Computed values

Compound	Symmetry	lab value	Functional	Result
GaY	Cmcm, no. 63	a = 4.302, b = 10.86, c = 4.073 Å (on the paper's own axes)	revPBE	lattice parameter a 4.373 angstrom; lattice parameter b 10.989 angstrom; c 4.101 angstrom
double perovskite La$_2$MgO$_6$Ti	-	volume 12.10 Å³/atom (diffraction)	BEEF-vdW	mean atomic volume 12.6 A^3/atom